{"compound": "rhombohedral KOsF₆ (potassium hexafluoroosmate(V))", "space_group": "R3̄, rhombohedral", "method": "DD-r2SCANH", "E_onset (α = 10 μm⁻¹) [eV]": 9.857, "R(589 nm) [%]": 3.251, "index of refraction n for 589 nm light": 1.440, "imaginary part of the refractive index at 589 nm": 0.000, "index of refraction n for 193 nm light": 1.514, "imaginary part of the refractive index at 193 nm": 0.000}
{"compound": "tetragonal Ru₂CeAs₂", "space_group": "I4/mmm, tetragonal", "system": "-1% biaxial strain in the (001) plane", "method": "LDA", "magnetization M [μB/atom]": 0.07, "measured": "unstrained Ru2CeAs2 (I4/mmm): saturation moment per atom = 0.234 μB (powder, in a saturating field, along c, 2 K, high-field magnetisation along the easy axis)"}